Compound, Symmetry, Case, Method, Calculated Eg [eV], experimental value
NaORb, "Pnma, #62", -, HSE, 3.96, -
Mn4Fe5Co, P4mm, -, r²SCAN, 0.00, -
KAg, Pm-3m, -, r²SCAN, 0.00, -
SSeZr, "P3m1, #156", -, DD-r2SCANH with spin-orbit coupling, 1.32, "SSeZr (P-3m1): band gap 1.46 eV (single crystal, n-type, approximate)"
BaCu₂Se₄Ti, "Ama2, #40", -, HSEsol, 2.05, -
Li₂O₅SiZr, "P4/nmm, #129", -, HSE, 6.52, -
AlCa₂FeO₃P, "P4/nmm, #129", -, r²SCAN, 0.00, -
AsAu₂Rb, "I4₁/amd, #141", -, HSE, 0.96, -
Cs2CuFe(CN)6, Fm-3m, -, r2SCAN+rVV10, 0.00, -
Ag₂BaS₂, "I4/mmm, #139", -, r²SCAN, 1.38, -
AsMn₄RbSe₃, "Amm2, #38", -, HSE, 2.31, -
Ba₂Cu₉S₈, "Immm, #71", spin polarization neglected, r²SCAN, 0.00, -
InO(OH) (indium oxyhydroxide), "Pmn2₁, #31", -, HSE, 3.44, "optical gap 3.7 eV (at an unstated temperature, by diffuse reflectance, on a powder)"
HKMnS, "Cc, #9", -, HSE, 3.73, -
C₄CuNa₃, "R3̄m, #166", -, DD-r2SCANH with spin-orbit coupling, 5.09, -
Li2ZnI4, I-4, -, DD-r2SCANH with spin-orbit coupling, 5.31, -
BaRbS₆Ta₂, "P3̄m1, #164", -, HSE, 0.11, -
InSnCl5, P21, -, HSEsol, 3.29, -
CaF₆K₂Pd, "R3̄, #148", -, r²SCAN, 2.58, -
AgI (silver iodide), "P3m1, #156", -, HSE, 1.85, AgI (cubic): band gap 2.8 eV
Fr₂Se₂, "P6̄2m, #189", -, HSE, 1.78, -
B₄CeOs, "Cmmm, #65", -, r²SCAN, 0.00, -
CaLaO2(NO2), Cm, -, HSE, 3.57, -
AuIRb₂, "P6̄m2, #187", -, GGA-PBE, 3.15, -